Simulation summary

## In4Ir4Sc (No. 166)
r²SCAN results
mass density: 12.90 g/cc
E_coh: 5.12 eV atom⁻¹
total density of states (TDOS) at E_F: 0.343 per eV per atom

## TaNaTe2 (No. 194)
r²SCAN+rVV10 results
electron effective mass m*: 0.49 mₑ

## HfO2: monoclinic HfO2 with 2 C and 1 N added, and 1 O removed, in charge state +1, structure fdbbdf
PBEsol results
energy relative to the starting structure: -1.72 eV

## Sr2BeGe2O7 (P-421m)
r²SCAN results
mass density: 4.56 g/cc
energy relative to the most stable decomposition products: -8 meV/atom
E_coh: 5.53 eV atom⁻¹

## Cu3DySr2O6 (No. 123)
r²SCAN results
E_f: -2.1 eV atom⁻¹

## surface with F-Si-O-Si(NH)(O)-OCH3 dimer units
GGA-PBE results
strain and steric energy penalty: 0.85 eV per dimer
ionization energy E_I: 4.10 eV

## (001)-oriented SnIrCs surface (No. 129)
GGA-PBE results
surface energy γ: 0.0 J/m2

## LuTeCl (No. 12)
vdW-DF-cx results
energy per unit area required to peel a layer from the bulk: 15.4 meV Å⁻²

## ilmenite-type TlSbO3 (No. 148)
r²SCAN+rVV10 results
net spin moment: 0.0 μB/atom

## ThScAsTe2 (No. 63)
r²SCAN results
E_f: -1.4 eV atom⁻¹

## H in W containing 8 ppm Zr at 280 °C
PBE with harmonic transition-state theory and trapping results
decimal logarithm of the apparent diffusion coefficient in square metres per second: -8.495
decimal logarithm of the permeability coefficient Φ in mol s⁻¹ m⁻¹ Pa^(−½): -17.87

## primitive tetragonal Rh4DyB4
r²SCAN results
mass density: 9.84 g/cc
energy relative to the most stable decomposition products: 16 meV/atom
total density of states (TDOS) at E_F: 0.47 per eV per atom

## PbFCl-type lanthanum fluoride selenide
HSE results
calculated E_g^dir: 1.97 eV
experimental value: band gap = 2.2 eV

## (100)-oriented L12 Rh3Th surface
GGA-PBE results
surface energy γ: 1.9 J/m2

## Li2GeTeO6 (No. 146)
r²SCAN results
average volume per atom: 10 Å³/atom

## GaZn2LiO4 (No. 82)
HSE results
calculated bandgap energy: 3.6 eV